| Crystal | Symmetry | System | Method | Remark | Result | lab value |
|---|---|---|---|---|---|---|
| TeAsCl | P6_3mc, hexagonal | +2.4% uniaxial strain along [1-100], other dimensions held | LDA+SOC | - | computed minimum vertical band gap 0.897 eV | - |
| Hf3SnSe8 | P2, monoclinic | - | DFT-HSE06 | doubtful | computed minimum vertical band gap 0.424 eV | - |
| BaNb2O6 | C2/m | on the lattice of SrNb2O6 | WC | - | computed minimum vertical band gap 3.481 eV | unstrained BaNb2O6 (C2221): band gap = 3.77 eV (powder, diffuse reflectance) |
| FeRu3Ga12 | Amm2, orthorhombic | - | HISS | - | computed minimum vertical band gap 1.470 eV | - |
| In2GaAl2As5 | I-4m2, tetragonal | - | r2SCAN+D3(BJ) | - | computed minimum vertical band gap 1.087 eV | - |
| ScGa2AlN4 | P3m1, trigonal | -3% biaxial strain in the (0001) plane | DFT-HSE06 | - | computed minimum vertical band gap 3.865 eV | - |
| magnesium gallium selenide | P-42m, tetragonal | - | GW (G₀W₀@r2SCAN) | - | computed minimum vertical band gap 2.731 eV | MgGa2Se4 (defect chalcopyrite-like, tetragonal, I-4): band gap = 2.96 eV (powder, 300 K, UV-Vis-NIR diffuse reflectance) |
| Ba2AgP | R3m, rhombohedral | - | WC | - | computed minimum vertical band gap 1.003 eV | - |
| TlCdFBr2 | P2_1/m, monoclinic | +0.5% biaxial strain in the (001) plane | DFT-HSE06 | - | computed minimum vertical band gap 4.253 eV | - |
| HgCd3S2Se2 | R3m, rhombohedral | - | DFT-r2SCAN | - | computed minimum vertical band gap 0.497 eV | - |
| LiGeNO | R3m | - | DFT-r2SCAN | - | computed minimum vertical band gap 2.949 eV | - |
| half-Heusler NbRuSb | - | -3.6% biaxial strain in the (001) plane | WC | - | computed minimum vertical band gap 1.235 eV | - |
| chalcopyrite AISe | I-42d, tetragonal | +1.5% biaxial strain in the (110) plane, other dimensions held | DFT-r2SCAN | - | computed minimum vertical band gap 0.370 eV | unstrained AgInSe2 (I-42d): band gap = 1.19 eV (optical transmission edge) |
| Sn2Ge2STe3 | R3m | - | PBE0 | - | computed minimum vertical band gap 1.360 eV | - |
| In4AlN5 | R3m | - | DFT-HSE06 | - | computed minimum vertical band gap 0.982 eV; harmonic mean of the directional hole effective masses 0.277 m₀ | - |
| Cs4BeSb2 | R-3m, rhombohedral | on the lattice of Cs4BeAs2 | DFT-HSE06 | - | computed minimum vertical band gap 2.212 eV | - |
| Pb2CdSnTe4 | R-3m, rhombohedral | - | BEEF-vdW | - | computed minimum vertical band gap 0.714 eV | - |
| HfSiC2 | P3m1 | -0.5% uniaxial strain along [0001] | MN12-SX | - | computed minimum vertical band gap 2.240 eV | - |
| Rb2Zn2PAs | P-6m2, hexagonal | - | DFT-PBEsol | - | computed minimum vertical band gap 0.394 eV | - |
| HfRuAl2 | F-43m, cubic | - | GLLB-SC | - | computed minimum vertical band gap 0.562 eV | - |
| PdMgF6 | R-3, rhombohedral | on the lattice of PdZnF6 | DFT (LDA) | - | computed minimum vertical band gap 1.988 eV | - |
| YGaAl3N5 | Imm2, orthorhombic | +1.5% biaxial strain in the (100) plane | DFT-HSE06 | - | computed minimum vertical band gap 3.176 eV | - |
| BaAl2Se2Te2 | Cccm, orthorhombic | -2% uniaxial strain along [100] | DD-r2SCANH+SOC | - | computed minimum vertical band gap 3.964 eV | - |
| Rb2CdF4 | I4/mmm, tetragonal | - | DFT-HSE06 | - | computed minimum vertical band gap 6.922 eV | - |
| monoclinic gallia | - | +3% biaxial strain in the (010) plane | DFT-HSE06 | - | computed minimum vertical band gap 3.788 eV | unstrained Ga2O3 (β, C2/m): smallest direct gap = 4.9 eV (ARPES) |
| NaCaP | P-62m, hexagonal | - | CAM-B3LYP | - | computed minimum vertical band gap 4.906 eV | - |
| PNO | I2_12_12_1, orthorhombic | -3% biaxial strain in the (010) plane | DFT-HSE06 | - | computed minimum vertical band gap 7.178 eV | - |
| Ca4SOF4 | C2/m, monoclinic | - | DFT-HSE06 | - | computed minimum vertical band gap 5.475 eV | - |
| CsRbMg2Bi2 | P4mm | - | DFT-HSE06 | - | computed minimum vertical band gap 0.969 eV; harmonic mean of the directional hole effective masses 0.404 m₀ | - |
| CdZnGeSe4 | I-4, tetragonal | +2.4% uniaxial strain along [100], other dimensions held | DFT-HSE06 | - | computed minimum vertical band gap 1.779 eV | - |
| Lu2ZnTiO6 | R-3, rhombohedral | - | DFT (LDA) | - | computed minimum vertical band gap 3.042 eV | - |
| CsKZrF6 | P312, trigonal | - | DFT-r2SCAN | - | computed minimum vertical band gap 7.666 eV | - |